First-principles data

crystal	symmetry	system	theory	result	experimental value
Ba2TiSnO6	Pmm2, orthorhombic	biaxial ε∥ = -0.5%, (010) plane	PET-OMat-S (machine-learned potential)	cell volume per atom 14 Å3/atom	-
Ca2SbVO6	I4/m, tetragonal	-	GGA-PBEsol	calculated energy gap 0.0 eV	-
HfCo6Ge6	P6/mmm, hexagonal	biaxial ε∥ = +1.2%, (0001) plane	GGA-PBEsol	(0001) out-of-plane strain -0.633 %	-
Mg2CdZnS4	Pm, monoclinic	-	GGA-PBEsol	compression modulus 63 GPa	-
YSc2InN4	I4/mmm	-2.4% uniaxial strain along [110]	SevenNet-0 (machine-learned potential)	E_strained − E_unstrained 5.829 meV/atom; axial stress under uniaxial loading (tensile positive) -6.085 GPa	-
LiSbTe2	R-3m, rhombohedral	-	HSE06@PBE	calculated minimum direct band gap 1.118 eV	-
cuprous sulfide (Cu2S)	Pn-3m, cubic	-	PET-MAD-S 1.6 (machine-learned potential)	lowest optical phonon frequency at Γ (imaginary shown as negative) -45.13 cm^-1	-
CdHgSSe	P3m1	+1.6% uniaxial strain along [0001], other dimensions held	MACE-MPA-0 (machine-learned potential)	lowest optical phonon frequency at Γ (imaginary shown as negative) 29.63 cm^-1	-
Ti2SSe3	-	atomically thin sheet	LDA	DOS within ~0.2 eV of EF 0.248 states/eV per atom	-
Pt4Pd3NiSi8	Pm, monoclinic	(001)-plane biaxial strain: +3%, cell clamped out of plane	GGA-PBEsol	DOS within ~0.4 eV of EF 0.293 states/eV per atom; mean in-plane normal stress in the tension-positive convention 10.49 GPa	-
NaAgBrI	R3m, rhombohedral	-	PBE+D3(BJ)	effective mass of electrons 0.24 m0	-
BiSb5Se2Te7	-	atomically thin sheet	GGA-PBEsol	mh* (harmonic average over directions) 0.334 m0	-
Li4Tl2CTe	R-3m, rhombohedral	-	GGA-PBE	cell volume per atom 20 Å3/atom	-
manganese(II) selenide (MnSe)	Cmc2_1, orthorhombic	-	BLYP+U	net magnetization 0.0 Bohr magnetons per atom	-
W2Al	P4_2/mnm, tetragonal	biaxial ε∥ = -0.5%, (110) plane	GGA-PBE	DOS within ~0.4 eV of EF 0.522 states/eV per atom; E_strained − E_unstrained 1.069 meV/atom; mean in-plane normal stress in the tension-positive convention -2.337 GPa	-
10H-SiC	P3m1	-	r²SCAN	cell volume per atom 10 Å3/atom	volume = 10.34 Å³/atom (diffraction)